First-principles data

r²SCAN gives Y3LaSi4 (space group #8) a volume per atom of 22.8 Å³ per atom. r²SCAN gives Rh4Ru (space group #166) a volume per atom of 13.7 Å³ per atom. HSE06 predicts that Hg4BeTe5 (space group #82) has a volume per atom of 32.2 Å³ per atom. rev-vdW-DF2 predicts that AlSe (space group #186) has a volume per atom of 25.1 Å³ per atom. r²SCAN predicts that ZnAlGaSeTe3 (space group P1) has a volume per atom of 29.1 Å³ per atom. MACE-MPA-0+D3(BJ) (machine-learned potential) predicts that Cu2K2Cs8O4TeS (space group #139) has a volume per atom of 34.4 Å³ per atom. SevenNet-0 (machine-learned potential) gives chalcopyrite InAgSe2 (space group #122) a volume per atom of 29.1 Å³ per atom. Experiment gives InAgSe2 (I-42d) a volume of 27.00 Å³/atom (diffraction). PET-OMAD-S (machine-learned potential) predicts that GaIn2La3 (space group #164) has a volume per atom of 27.9 Å³ per atom. MACE-MPA-0 (machine-learned potential) predicts that beta-PbO2 (space group #136) has a volume per atom of 14.9 Å³ per atom. In experiments on it, the volume is 13.88 Å³/atom (diffraction). r2SCAN+rVV10 gives ZrNbN (space group P4/nmm) a volume per atom of 14.4 Å³ per atom. WC gives ScRbS2 (space group #166) a volume per atom of 23.6 Å³ per atom. Measurements on it find a volume of 23.98 Å³/atom (293 K, diffraction). r²SCAN gives NiTi4Ge3 (space group #140) (remark: doubtful) a volume per atom of 15.0 Å³ per atom. r²SCAN gives Pb2MgSSe2 (space group #156) a volume per atom of 25.5 Å³ per atom. r²SCAN predicts that LaIrZn (space group P-62m) has a volume per atom of 20.8 Å³ per atom. PET-OMat-S (machine-learned potential) predicts that Zn3SeTe2 (space group #9) has a volume per atom of 27.5 Å³ per atom. PBEsol predicts that Fe3Ti3AsP2 (space group #189) has a volume per atom of 12.4 Å³ per atom. PBEsol gives Hg3BeTe2S2 (space group #35) a volume per atom of 26.3 Å³ per atom. PBEsol gives Ga3AlLu4C4 (space group #8) a volume per atom of 14.7 Å³ per atom. PET-OMat-S (machine-learned potential) predicts that Hg2Cd3S2Te3 (space group #160) has a volume per atom of 32.4 Å³ per atom. r2SCAN+D3(BJ) gives NbTa2ZrN4 (space group #187) a volume per atom of 10.8 Å³ per atom. r2SCAN-L predicts that Hf4Ti2PdSb (space group Pm) has a volume per atom of 19.4 Å³ per atom. r²SCAN gives wurtzite InAs a volume per atom of 28.5 Å³ per atom. In experiments on InAs (F-43m), the volume is 27.79 Å³/atom (diffraction). MACE-MPA-0+D3(BJ) (machine-learned potential) predicts that NbDyO4 (space group #15) has a volume per atom of 12.5 Å³ per atom. HSE06 predicts that SnRhIr (space group #62) has a volume per atom of 15.7 Å³ per atom.